Calculated properties

compound, symmetry, case, lab value, theory, remark, result
WO3, P21/c, Sn_{W} center, -, r²SCAN with HSE06 band edges, -, unpaired electrons (charge +2) 0.00; unpaired electrons (charge +1) 1; unpaired electrons (charge 0) 0.00; unpaired electrons (charge -1) 1; unpaired electrons (charge -2) 0.00
arsenopyrite-type RuSbTe, P21/c, "Sb vacancy, in the growth that favours it most", -, r²SCAN with HSE06 band edges, -, formation energy with Fermi level at valence band top (charge -1) 3.36 eV
Cu2ZnSiSe1.5S2.5, Pmn21, random substitutional alloy, -, r²SCAN, -, mean nearest neighbour distances (Cu–Se) 2.41 Å; mean nearest neighbour distances (Cu–S) 2.29 Å; mean nearest neighbour distances (Zn–Se) 2.45 Å; mean nearest neighbour distances (Zn–S) 2.36 Å; mean nearest neighbour distances (Si–Se) 2.28 Å; mean nearest neighbour distances (Si–S) 2.16 Å
h-BN, P63/mmc, (B_{N} + B_{N}) complex, -, HSE06, -, binding energy (positive if they attract) (Fermi level at mid-gap) 3.16 eV; binding energy (positive if they attract) (Fermi level at the conduction band's bottom) -0.73 eV; binding energy (positive if they attract) (between neutral defects) 3.16 eV
Si, -, (Ge_{Si} + In_{Si}) complex, -, r²SCAN, -, "lowest energy found relative to the nearest pair (charge -1, 3.85 Å apart) 0.05 eV; lowest energy found relative to the nearest pair (charge -1, 4.52 Å apart) 0.02 eV; lowest energy found relative to the nearest pair (charge -1, 5.45 Å apart) 0.03 eV"
BaPt4As6 (001), C2/c, "terminated by a half-occupied layer of BaPt2, with As beneath", -, r²SCAN, -, tensile surface stress averaged over directions 0.7 N/m
AmIF, P4/nmm, -, -, HSE06, -, calculated layer band gap 2.83 eV
WMo2Se2S4, P3m1, "v_{S} center, Wyckoff 1b, x = 1/3, y = 2/3, z = 0.42, at the chemical potential limit most favourable to the defect", -, r²SCAN+rVV10 with HSE06 band edges, -, formation energy with Fermi level in mid gap 1.93 eV
SnS0.75Se0.25, Pnma, random alloy, "SnS0.75Se0.25 (alloy, orthorhombic, Pnma): smallest direct gap = 1.2 eV (film, UV-Vis transmission)", HSE06, -, calculated band gap 1.16 eV
C10H14Cl4CoN4, C2/c, -, -, r²SCAN+rVV10, -, net moment 0.09 μB per atom
InGaZnO4, P2/m, "v_{In} center, ordered alloy", -, PBE0, the host may rearrange around v_In(0), metastable transition level above valence band (0/-1) 1.86 eV
Ba2FeO4, P21/c, "(001) surface, ending in Ba over O, from the bulk band edges", -, r²SCAN+U, -, electron affinity 2.48 eV
Hf2TeS6, C2/m, "Cl_{S} center, 4i site at (0.49, 0, 0.74)", -, r²SCAN+rVV10 with HSE06 band edges, -, emission width at 300 K (hole capture at charge -1) 0.45 eV
MgGe2O5, P-1, interstitial Ge, -, HSE06, further charges may be stable, transition level above valence band (+4/+2) 2.90 eV; transition level below conduction band (+4/+2) 1.76 eV; transition level above valence band (+2/0) 3.47 eV; transition level below conduction band (+2/0) 1.19 eV
Mg2OSe, Pmmn, F_{Se} center, -, r²SCAN with HSE06 band edges, -, transition level above valence band (+1/0) 3.00 eV; transition level below conduction band (+1/0) 0.57 eV; transition level above valence band (0/-1) 3.16 eV; transition level below conduction band (0/-1) 0.41 eV
alpha-quartz GeO2 (01-11), P3121, "O-terminated, with GeO beneath, from the bulk band edges", -, HSE06, -, ionization potential 11.10 eV
TmNi4Cd, F-43m, "(111) surface, ending in Cd over Ni", -, r²SCAN, -, work function 4.43 eV
Ca2Ge7O16, P-4b2, "La on Ca's site, in the growth that favours it most", -, r²SCAN with HSE06 band edges, further charges may be stable, formation energy with Fermi level at valence band top (charge +1) -3.12 eV; formation energy with Fermi level at valence band top (charge -1) 6.88 eV
Zr3Cr2Ga6 (001), Pmmn, "terminated by 2 Ga, with 2 Zr, 2 Ga and Zr beneath", -, r²SCAN, -, tensile surface stress averaged over directions 0.3 N/m
NaAlSiO4, Pca21, "B on Si's site, site 4a at 0.22 0.05 0.37, in the growth that favours it most", -, r²SCAN with HSE06 band edges, further charges may be stable, formation energy with Fermi level in mid gap 0.96 eV
anatase TiO2, -, (Mg_{Ti} + N_{O}) complex, -, HSE06, -, metastable transition level above valence band (+1/0) 2.10 eV; metastable transition level below conduction band (+1/0) 1.54 eV; metastable transition level above valence band (0/-1) 2.86 eV; metastable transition level below conduction band (0/-1) 0.78 eV; metastable transition level above valence band (-1/-2) 2.34 eV; metastable transition level below conduction band (-1/-2) 1.30 eV
Gd2.667Y0.333GaO6, Cmc21, random alloy, -, r²SCAN, -, energy of formation -3.36 eV per atom
Zn3SeS2, Cc, S_{i} center, -, r²SCAN with HSE06 band edges, -, unpaired electrons (charge +1) 1; unpaired electrons (charge 0) 0.00; unpaired electrons (charge -2) 0.00
clinopyroxene CaZnGe2O6, C2/c, "(110) surface, ending in O over ZnO, from the bulk band edges", -, HSE06, -, electron affinity 3.97 eV
NiBi2, C2/m, "(20-1) surface, ending in half a plane of Bi over Bi", -, r²SCAN, -, surface energy 0.24 J/m²
4H-SiC, -, (Ti_{Si} + C_{i}) complex, -, r²SCAN, -, transition level above valence band (+2/0) 0.68 eV; transition level above valence band (0/-1) 1.83 eV; transition level above valence band (-1/-2) 2.33 eV
MgMnIn4Se8, R3m, "(01-12) surface, ending in MnInSe2 over 2 Se", -, r²SCAN+rVV10, -, work function 5.87 eV
dreyerite (BiVO4), -, "(101)-oriented surface, Bi-terminated, with 2 O beneath", -, r²SCAN, -, tensile surface stress averaged over directions 0.6 N/m
β-Ga2O3, C2/m, C on O's site next to Ge on Ga's site, -, r²SCAN, -, binding energy (positive if they attract) (C_O(0) + Ge_Ga(+1) → C_O–Ge_Ga(+1)) 0.52 eV; binding energy (positive if they attract) (C_O(-1) + Ge_Ga(+1) → C_O–Ge_Ga(0)) 1.15 eV; binding energy (positive if they attract) (C_O(-2) + Ge_Ga(+1) → C_O–Ge_Ga(-1)) 1.71 eV
Cu2CdSnTe3S (010), Cm, "Cu-terminated, with 2 Te beneath, from the bulk band edges", -, r²SCAN+rVV10, -, electron affinity 5.10 eV
Zn0.109Cd0.891S, F-43m, random substitutional alloy, -, r²SCAN, -, energy of formation -0.82 eV per atom
Li3Zn2SbO6, C2/m, "O vacancy, site 4i at 0.26 0 0.73, in the growth that favours it most", -, r²SCAN with HSE06 band edges, further charges may be stable, formation energy with Fermi level at valence band top (charge +2) -3.34 eV; formation energy with Fermi level at valence band top (charge +1) -1.09 eV; formation energy with Fermi level at valence band top (charge 0) 1.23 eV